First-principles data

r2SCAN+D4 gives an Al2NP(11-20) slab (P3m1) (film 5.2 angstroms in thickness) a theoretical band gap of 1.84 eV.
hybrid DFT (HSE06) gives InAlGa2As3Sb (Cm) a theoretical band gap of 1.07 eV.
DFT (PBEsol) predicts that the (010) surface of VTiO4 (Cmmm) (9.8 Å film) has a theoretical band gap of 0.00 eV.
DFT (LDA) predicts that a FeCu4Al5(1 0 1) slab (P4/mmm) (film 11.5 angstroms in thickness) (remark: doubtful) has a theoretical band gap of 0.00 eV.
DFT (PBEsol) predicts that the (010) surface of Ga5P4As (Cm) (7.8 Å film) has a theoretical band gap of 1.07 eV. In experiments on bulk Ga5P4As (alloy, F-43m), the band gap is 2.2 eV (300 K).
HSE06@PBE gives a hafnium germanate(0 1 0) slab (Cmmm) (film 6.7 angstroms in thickness) a theoretical band gap of 3.67 eV.
DFT (PBEsol) predicts that an α-strontium disilicide(0 0 1) slab (film 8.1 angstroms in thickness) has a theoretical band gap of 0.00 eV. Experiment gives bulk SrSi2 (SrSi2 type, P4332) a band gap of 0.04 eV (thermal gap from carrier density at 180-300 K, Hall carrier density).
HSE06@PBE predicts that Y3AlF12 (Im-3m) has a theoretical band gap of 8.80 eV.
DFT (PBEsol) gives NaLiAg2Cl4 (Pmm2) a theoretical band gap of 1.90 eV.
DFT (PBEsol) gives SnGeSi4 (Imm2) a theoretical band gap of 0.25 eV.
PBEsol+D3(BJ) gives a two-dimensional structure of Sn2S3Se (Pm) (4-layer slab) a theoretical band gap of 0.72 eV.
HSE06@PBE predicts that a two-dimensional structure of PtSTe has a theoretical band gap of 1.39 eV.